DFT results

At the r²SCAN level, LiCdSeI [R3m] shows a volume of 30.4 A^3/atom. At the r²SCAN level, In₄BiSb₃ [P-43m] shows a volume of 36.0 A^3/atom. According to HSE06, CsAlSe₃ [Cc] (+0.8% biaxial strain in the (001) plane) (remark: doubtful: two programs disagree under PBEsol) has a volume of 35.4 A^3/atom. According to HSE06, KBiTi₂O₆ [P4mm] (remark: doubtful: it relaxed to a cell whose proportions differ from the given one's by over 8%) has a volume of 13.5 A^3/atom. At the r2SCAN+SOC level, TaPbP [P4/nmm] shows a volume of 20.2 A^3/atom. According to rev-vdW-DF2, SrCo₂B₂N [I4/mmm] (at 5 GPa) has a volume of 10.7 A^3/atom. According to PET-OMat-S (machine-learned potential), HfZrAsP [R3m] has a volume of 19.2 A^3/atom. At the r²SCAN level, Nb₅Pd [Cmmm] shows a volume of 17.4 A^3/atom. According to rVV10, HfZr₃STe₇ [P3m1] has a volume of 30.3 A^3/atom. According to PBEsol, Ir₂PdGe₃ [P4/mmm] has a volume of 14.6 A^3/atom. At the TM level, Zr₂Si₃C₄Ge [I-4m2] shows a volume of 14.3 A^3/atom. At the SCAN level, RuAl [R-3m] shows a volume of 13.1 A^3/atom. In the lab, RuAl (Pm-3m) shows a volume of 13.39 Å³/atom (diffraction). According to vdW-DF3-opt2, ordered W₀.₅Mo₀.₅S₂ [P-6m2] (+4.5% biaxial strain in the (0001) plane) has a volume of 19.1 A^3/atom. According to r2SCAN+SOC, ZrZnIn₂ [P4/mmm] has a volume of 20.0 A^3/atom. At the PET-OMAD-S (machine-learned potential) level, Pd₆SnPb [Fm-3m] shows a volume of 16.1 A^3/atom. At the PBEsol level, CoNi₃Si₈ [Pm-3m] shows a volume of 12.8 A^3/atom. At the r²SCAN level, CaCP₂ [R-3m] shows a volume of 27.0 A^3/atom. At the r2SCAN+rVV10 level, Hf₂TaSe₄Te₂ [P3m1] shows a volume of 25.9 A^3/atom. At the r²SCAN level, AuAsO₄ [C2/c] shows a volume of 15.3 A^3/atom. At the r²SCAN level, Ca₆ZrSe₈ [Fm-3m] shows a volume of 27.2 A^3/atom. At the WC level, Ti2CoGe [F-43m] shows a volume of 13.7 A^3/atom. At the HSE06 level, Mg₅HgO₆ [P-6m2] shows a volume of 12.4 A^3/atom. According to r2SCAN+SOC, CaYPt₄Zn₂ [P-6m2] has a volume of 18.8 A^3/atom. According to rev-vdW-DF2, ordered Zr₀.₅Ti₀.₅Si [Amm2] has a volume of 16.3 A^3/atom. At the PBEsol level, In₂SnS₅ [P1] shows a volume of 28.9 A^3/atom. According to TM, Y₂Ag₃Pt₃P₂ [Fmm2] has a volume of 18.0 A^3/atom. According to LDA, TiRhCuSn [F-43m] has a volume of 14.7 A^3/atom. At the PET-MAD-S 1.6 (machine-learned potential) level, ZrWSn₂Se₄S₄ [P-1] shows a volume of 25.0 A^3/atom. According to PBEsol, wurtzite MgSe [P63mc] (+1.5% uniaxial strain along [1-100]) has a volume of 26.3 A^3/atom. According to HSE06, Ti2Ni2Cu2InAl [P-4m2] has a volume of 13.7 A^3/atom. According to PBEsol, In₃AlAs₃Bi [R3m] has a volume of 29.0 A^3/atom. According to MACE-MPA-0+D3(BJ) (machine-learned potential), CaO [Cmcm] has a volume of 14.8 A^3/atom. Measurements on CaO (Fm-3m) find a volume of 13.95 Å³/atom (298 K, diffraction).